DFT (r2SCAN) predicts that rhombohedral SrMo₆Se₈ (strontium molybdenum selenide) in R-3 has a lattice constant a of 9.655 Å and a lattice constant c of 12.14 Å. As measured, it has a = 9.51, c = 12.07 Å (rhombohedral, hexagonal axes).
hybrid DFT (HSE06) predicts that a free-standing 2D crystal of YInI₆ (yttrium indium iodide) has a lattice constant a of 7.546 Å and a height between the outermost atoms of 3.444 Å.
DFT (r2SCAN) gives a Sn_Ga center in tetragonal LaCu₂GaGe (lanthanum copper gallium germanide) in I4mm (1 in 5) a lattice constant a of 4.269 Å, a lattice constant c of 10.17 Å, a mean distance from the doped site to its 5 nearest neighbours of 2.649 Å and a change in volume per atom of 1.785 %.
DFT (r2SCAN) predicts that rhombohedral ordered In₀.₆Al₀.₄Sb in R3m has a lattice constant a of 4.527 Å and a lattice constant c of 55.45 Å.
DFT (r2SCAN) gives an In_Zn center in orthorhombic Zn₂CdTe₃ (zinc cadmium telluride) in Cmc2₁ (25% In) a lattice constant a of 13.54 Å, a lattice constant b of 7.818 Å, a lattice constant c of 7.405 Å, a mean distance from the doped site to its 4 nearest neighbours of 2.982 Å and a change in volume per atom of 6.575 %.
DFT-PBEsol gives orthorhombic K₂Au₂ZrS₄ (potassium gold zirconium sulfide) in C222 a lattice constant a of 5.903 Å, a lattice constant b of 12.85 Å, a lattice constant c of 5.894 Å, a density of 5.138 g/cm³, a mean distance to the nearest neighbour of 2.662 Å and a mean distance from Au to its 4 nearest neighbours of 2.528 Å.
hybrid DFT (HSE06) gives trigonal Pb₅CdS₆ (lead cadmium sulfide) in P-3m1 a lattice constant a of 4.159 Å, a lattice constant c of 20.37 Å, a density of 7.296 g/cm³, a mean distance to the nearest neighbour of 2.926 Å and a shortest distance between two atoms of 2.797 Å.
r2SCAN+D3(BJ) gives I substituting for Te (site 3 of 6) in WMoSTe3 in Pm (1 in 12) a lattice constant a of 6.254 Å, a lattice constant b of 3.401 Å, a lattice constant c of 13.75 Å, a mean distance from the doped site to its 3 nearest neighbours of 2.718 Å and a change in volume per atom of 0.387 %.
hybrid DFT (HSE06) predicts that orthorhombic barium indate has a lattice constant a of 16.62 Å, a lattice constant b of 6.151 Å and a lattice constant c of 5.983 Å. In experiments on Ba2In2O5 (Ima2), a = 16.754, b = 6.105, c = 5.973 Å (diffraction, on the paper's own axes).
DFT (r2SCAN) gives a Mo_Nb center in monoclinic niobium diarsenide (NbAs₂) in C2/m (1 in 16) a lattice constant a of 9.350 Å, a lattice constant b of 3.422 Å, a lattice constant c of 7.822 Å, a mean distance from the doped site to its 11 nearest neighbours of 2.838 Å and a change in volume per atom of -0.403 %.
DFT (r2SCAN) gives monoclinic intermetallic CuIn₃ in P2₁/m a lattice constant a of 4.259 Å, a lattice constant b of 7.883 Å, a lattice constant c of 5.444 Å, a density of 7.840 g/cm³, a mean distance to the nearest neighbour of 2.757 Å and a β of the conventional cell of 109.0 °.
DFT-PBEsol gives Hf3TiO8 in Immm a lattice constant a of 6.276 Å, a lattice constant b of 6.727 Å, a lattice constant c of 6.730 Å, a density of 8.314 g/cm³, a mean distance to the nearest neighbour of 2.008 Å and a mean distance from Hf to its 6 nearest neighbours of 2.070 Å.
DFT (r2SCAN) predicts that tetragonal ScNi₄As₂ (scandium nickel arsenide) in P4₂/mnm has a lattice constant a of 7.049 Å, a lattice constant c of 3.707 Å, a density of 7.745 g/cm³, a mean distance to the nearest neighbour of 2.407 Å and a shortest distance between two atoms of 2.338 Å.
hybrid DFT (HSE06) predicts that RuTlF6 in R-3m has a lattice constant a of 7.869 Å, a lattice constant c of 7.894 Å, a density of 4.936 g/cm³, a mean distance to the nearest neighbour of 2.005 Å and a shortest distance between two atoms of 1.855 Å.
DFT (r2SCAN) gives monoclinic intermetallic Ti₃AgAl₄ in P2/m a lattice constant a of 4.928 Å, a lattice constant b of 2.832 Å, a lattice constant c of 9.439 Å and a β of the conventional cell of 100.7 °.
DFT-PBEsol predicts that monoclinic europium thiosilicate (Eu₂SiS₄) in P2₁/m has a lattice constant a of 6.445 Å, a lattice constant b of 6.428 Å, a lattice constant c of 7.900 Å and a β of the conventional cell of 108.0 °. When Eu2SiS4 (P21/m) is measured, a = 6.51, b = 6.59, c = 8.22 Å (powder X-ray diffraction, on the paper's own axes).